Calculated properties

HSE06 run on monoclinic Gd12Ta3VO28 (space group C2/m) finished: computed band-gap energy (incl. SOC) = 3.13 eV
r2SCAN+rVV10 run on rhombohedral RbNa2Ag3P2 (space group R-3m) finished: compression modulus = 37 GPa
r2SCAN+U run on cubic Ba2ZnWO6 (space group Fm-3m) finished: ρ = 7.67 g/cm3, ΔE vs. competing phases = -17 meV/atom
r2SCAN run on Y4GaSe3 (space group R-3m), no spin finished: cell volume per atom = 24.4 Å^3/atom
DD-RSH-CAM with spin-orbit coupling run on BeCdGe2As4 (space group I-4) finished: computed bandgap energy = 0.91 eV
PET-MAD, on structures that it relaxed and DFT didn't run on tetragonal NiZn3(112) surface (space group I4/mmm) (remark: on (112), next to Ni) finished: dissociation barrier of adsorbed H2 (MLIP, on MLIP-relaxed structures) = 0.12 eV, transition-state energy for H2 dissociation (MLIP energies and geometries) = -0.21 eV
r2SCAN run on NaPb4Se5 (space group Immm), (010) surface finished: r2SCAN molecular adsorption energy of CO2 = -0.27 eV
r2SCAN run on orthorhombic La3Zn3Si2 (space group Cmcm) finished: ρ = 6.03 g/cm3, cohesive energy = 3.75 eV atom⁻¹, electronic DOS g(E_F) = 0.501 per eV per atom
HSE06 run on Hf5ZrN6 (space group C2/m) finished: computed bandgap energy = 0.00 eV
r2SCAN+rVV10 run on orthorhombic Bi4O4Se3 (space group Amm2) finished: ρ = 8.78 g/cm3, ΔE vs. competing phases = 55 meV/atom, cohesive energy = 3.66 eV atom⁻¹
r2SCAN run on trigonal CaRe2O8 (space group P-3m1) finished: E_form = -2.16 eV atom⁻¹
r2SCAN+rVV10 run on monoclinic Cd2Ge2AsP3(10-1) surface (space group C2) finished: surface energy σ = 0.91 J m-2
r2SCAN run on cubic Mn2Ti3O8 (space group P4332) finished: magnetization M = 0.00 μB per atom
HSE06 run on orthorhombic RbGd2AgS4 (space group Cmcm) finished: computed bandgap energy = 2.24 eV
PBEsol run on orthorhombic Ba3Bi5 (space group Fdd2) finished: E_form = -0.78 eV atom⁻¹
r2SCAN run on Heusler Co2VSi finished: ρ = 7.33 g/cm3, ΔE vs. competing phases = -59 meV/atom, cohesive energy = 5.16 eV atom⁻¹, electronic DOS g(E_F) = 0.67 per eV per atom
r2SCAN run on rhombohedral BiScS3 (space group R3c) finished: ρ = 4.84 g/cm3, ΔE vs. competing phases = 38 meV/atom, cohesive energy = 4.31 eV atom⁻¹
r2SCAN+rVV10 run on monoclinic SbTeSe4 (space group P2) finished: compression modulus = 20 GPa
HSE06+D3 run on monoclinic Bi2AlS4Cl (space group P21/m) finished: E_form = -0.73 eV atom⁻¹
HSE06+D3 run on monoclinic TiTe7S16 (space group C2), spin polarisation off finished: cell volume per atom = 24.0 Å^3/atom
G₀W₀@r2SCAN run on tetragonal Ga2GeTe (space group I-42d), start: r²SCAN finished: minimum direct gap from r²SCAN-based G₀W₀ = 0.98 eV, ΔE_g (direct minus fundamental, G0W0 from r²SCAN) = 0.00 eV
DD-r2SCANH with spin-orbit coupling run on hexagonal NaGaSiO4 (space group P63) finished: E_g^dir − E_g (DD-r2SCANH) = 0.00 eV
RPA on RPBE's orbitals, for r2SCAN+rVV10's lowest face run on beta-brass (CuZn) (space group Pm-3m) finished: γ_RPA = 1.47 J m-2
r2SCAN+rVV10 run on orthorhombic Zn2PN3 (space group Cmc21) finished: computed bandgap energy = 3.13 eV; vs measured: band gap = 3.7 eV (powder, diffuse reflectance)
the study of a defect (r2SCAN, against HSE06's band edges) run on AlTaO4 (space group Pbcn), interstitial Co finished: ΔH_f of the defect at E_F = E_VBM + E_g/2 in its most favorable growth limit = 0.79 eV, ΔE_f of the interstitial (E_F at mid-gap, μ of the pure element) = 0.79 eV
r2SCAN run on Sc2MgGe2 (space group P4/mbm), (201) surface finished: WF = 3.95 eV
r2SCAN run on tetragonal VRu4Ga3 (space group I4/mmm) finished: ρ = 10.30 g/cm3, ΔE vs. competing phases = 1 meV/atom, cohesive energy = 5.25 eV atom⁻¹, electronic DOS g(E_F) = 0.66 per eV per atom
the study of doping limits (r2SCAN+rVV10, against HSE06's band edges) run on monoclinic TlCu3S2 (space group C2/m) finished: E_C − E_F at the n-type doping limit = 0.74 eV, p-type pinning energy relative to the VBM = -0.38 eV
r2SCAN run on rhombohedral La6IrO12 (space group R-3) finished: rigidity modulus = 52 GPa, elastic modulus (E) = 138 GPa
HSE06 run on monoclinic LaY3Sc4O12 (space group Pm) finished: electron Fermi-surface complexity factor calculated with the HSE06 hybrid functional = 2.2, smallest principal electron effective mass (HSE06) = 1.58 mₑ, largest principal electron effective mass (HSE06) = 7.00 mₑ, smallest HSE06-calculated vertical energy difference between the electron band and the next band near the CB edge = 0.09 eV, assured Fermi surface complexity factor for electrons from HSE06 = 2.2, assured DOS mass m_d* for electrons from HSE06 = 3.12 mₑ
r2SCAN run on monoclinic MnGaF5 (space group C2/c) finished: ρ = 4.10 g/cm3, ΔE vs. competing phases = 12 meV/atom, cohesive energy = 4.38 eV atom⁻¹; vs measured: MnGaF5 (β, orthorhombic): density = 4.12 g/cm³ (297 K)
HSE06 run on cubic In2Ge2O7 (space group Fd-3m) finished: computed minimum direct energy gap = 3.18 eV; vs measured: In2Ge2O7 (C2/m): band gap = 4.43 eV